Simulation summary

r²SCAN+D3(BJ)-ATM run on MAX-phase Nb2GaC, under biaxial strain of +1.6% in the (10-10) plane finished: volume = 14.6 Å³ per atom
r²SCAN run on BaSrCdBr6 (Imm2) finished: volume = 33.6 Å³ per atom
r²SCAN+rVV10 run on MnPd2Cu (Fm-3m) finished: volume = 13.8 Å³ per atom
PET-OMat-S+D3(BJ) (machine-learned potential) run on GaAl2N3 (I-4m2) finished: volume = 10.8 Å³ per atom
PET-OMAD-S (machine-learned potential) run on 4H-Au (P63/mmc), started as P63/mmc finished: volume = 16.9 Å³ per atom; vs measured: Au (Fm-3m): volume 16.96 Å³/atom (diffraction)
optB88-vdW run on hcp Hf, under biaxial strain of +0.5% in the (10-10) plane finished: volume = 22.2 Å³ per atom; vs measured: unstrained Hf (P63/mmc): volume 22.35 Å³/atom (diffraction)
SevenNet-0 (machine-learned potential) run on Co3PtN (Pm-3m), under biaxial strain of -2% in the (001) plane finished: volume = 10.3 Å³ per atom
r²SCAN+SOC run on Pt2Zn2Ge (P-3m1) finished: volume = 16.2 Å³ per atom